Calculations on K₂AgAs (potassium silver arsenide) (Cmcm) with DFT (r2SCAN) yield a cell volume per atom of 29.7 A^3/atom. When K2AgAs (C2221) is measured, the volume is 29.86 Å³/atom (diffraction).
With DFT (PBE), we obtain for FO₅V₃ (Pmn2₁) a cell volume per atom of 10.3 A^3/atom.
With DFT (r2SCAN), we obtain for ThIn (Cmcm) (remark: the magnetic order is undecided) a maximum magnetic moment on an individual atom of 0.12 μB, a net magnetization of 0.06 T, a spin polarization ratio at the Fermi energy (absolute value) of 32 % and a magnetic energy difference ΔE = E_other − EFM (lowest-energy other order) of 3 meV per magnetic atom.
Calculations on Ba2HfSnO6 (Fm-3m) with HSEsol yield a cell volume per atom of 13.9 A^3/atom.